## Fe5B3 in I4/mcm, #140, pH: 7
a Pourbaix diagram (r²SCAN, with tabulated energies of ions and oxides) results
energy above the Pourbaix hull at pH = 7 and E = 0 V: 1.19 eV per atom
atomic fraction lost to dissolution or gas evolution at pH 7 and 0 V (excluding O and H): 100 %
volume ratio of oxygen-containing solid products to the parent phase at pH 7 and 0 V: 0.0

## EuAuIn2 in Cmcm, #63
r2SCAN results
mean atomic volume: 24.5 Å3/atom
measured: volume = 24.37 Å³/atom (diffraction)

## FeB-type TiSi in Pnma, (110) surface, slab: large
RPBE results
RPBE ΔE_ads(*H): -0.15 eV

## pyrochlore Lu2V2O7
r²SCANh results
ΔHf: -3.28 eV per atom

## lithium aluminum ditelluride in I-42d, #122
optB86b-vdW results
ΔHf: -0.71 eV per atom

## Ce2Pt3ZnSi4 in P-4m2, #115
r2SCAN results
magnetic moment: 0.00 μ_B/atom

## Zr3Zn in I4/mmm, #139
PBEsol results
magnetic moment: 0.00 μ_B/atom

## Sc12Co6Te in Im-3, (110) surface
r2SCAN results
work function φ: 3.47 eV

## Ti6Nb17WO36 in P1
r²SCAN+U results
remark: the magnetic order is undecided
largest local moment: 0.49 Bohr magnetons
μ_0M_s: 0.01 T
energetic preference for ferromagnetism over the lowest-lying alternative ordering: 0.0 meV per magnetic atom

## Ti3V2Ge3 in P63/mcm, (10-12) surface
r2SCAN results
specific surface energy: 2.03 J/m2

## Ba4Nb2O9 in P6_3/m, #176, N interstitial (N_i)
r2SCAN results
difference in total cell magnetic moment (with minus without one interstitial N atom): 1 Bohr magnetons

## (0001)-oriented La2NCl surface in R-3m, #166
BEEF-vdW, on RPBE's structures results
E_ads(O) from BEEF-vdW: -3.05 eV

## Ti3N in R-3c, (11-23) surface
RPBE results
RPBE ΔE_ads(*H): -1.26 eV

## CaLaNi in Cmcm, #63
r2SCAN results
B0: 31 GPa

## Ba2CaTeO6 in Fm-3m, #225
r²SCAN+rVV10 results
ΔHf: -2.71 eV per atom

## La3Si2O in P-1, #2
r²SCAN+rVV10 results
largest local moment: 0.03 Bohr magnetons
μ_0M_s: 0.03 T
Fermi-level spin polarization magnitude: 33 %

## (10-11)-oriented CaMnTi2O6 surface in R3, #146, on: cation
r²SCAN+U results
energy change upon NH3 adsorption on a metal or metalloid ion: -1.36 eV

## SrIrO3 in Cmcm, #63
r2SCAN results
largest local moment: 0.40 Bohr magnetons
μ_0M_s: 0.00 T
Fermi-level spin polarization magnitude: 0.00 %
energetic preference for ferromagnetism over the lowest-lying alternative ordering: -7 meV per magnetic atom

## Zn2NI in Pnma, #62
r²SCAN+rVV10 results
theoretical density: 5.78 g/cm^3
E_hull (compound itself excluded from the hull): -60 meV atom⁻¹
crystal binding energy relative to isolated atoms: 2.76 eV per atom

## Pd2Zn5 in C2/c, #15, neutral missing Zn atom (VZn), zinc-rich environment
r2SCAN results
ΔEf: 0.90 eV

## NiHf2N2 in I4/mmm, #139
r2SCAN results
magnetic moment: 0.00 μ_B/atom

## Zn2Al2O5 in R3m, #160
r²SCAN, without spin-orbit coupling, at 300 K results
electron density-of-states effective mass: 0.34 mₑ
hole DOS mass: 5.94 mₑ

## Zr4BN in Imma, compare: mixture
BEEF-vdW against the same mixture relaxed again results
formation energy from competing phases (BEEF-vdW): 61 meV atom⁻¹

## CdIn2SnAs4 in I-42m, #121
r²SCAN+rVV10 results
ΔHf: -0.27 eV per atom

## Ba2Hf7O16 in R-3, #148
r²SCAN+rVV10 results
magnetic moment: 0.00 μ_B/atom

## potassium tetraiodoaurate(III) in P2_1/c, #14
r²SCAN+rVV10 results
magnetic moment: 0.00 μ_B/atom

## (010)-oriented YTl2 surface in Cmmm, #65
r2SCAN results
specific surface energy: 0.78 J/m2

## Sc8OsCu2 in C2/m, #12
r2SCAN results
magnetic moment: 0.00 μ_B/atom

## Pt4Cu3Ge in P4/mmm, #123
r2SCAN results
B0: 204 GPa

## Hf2ZrC2 in R-3m
r2SCAN results
ΔHf: -0.87 eV per atom

## LiLuCl4 in P2/c
HSE06 results
calculated band gap: 6.31 eV

## NbPdTe2 in P2_1/c, #14
r²SCAN+rVV10 results
ΔHf: -0.49 eV per atom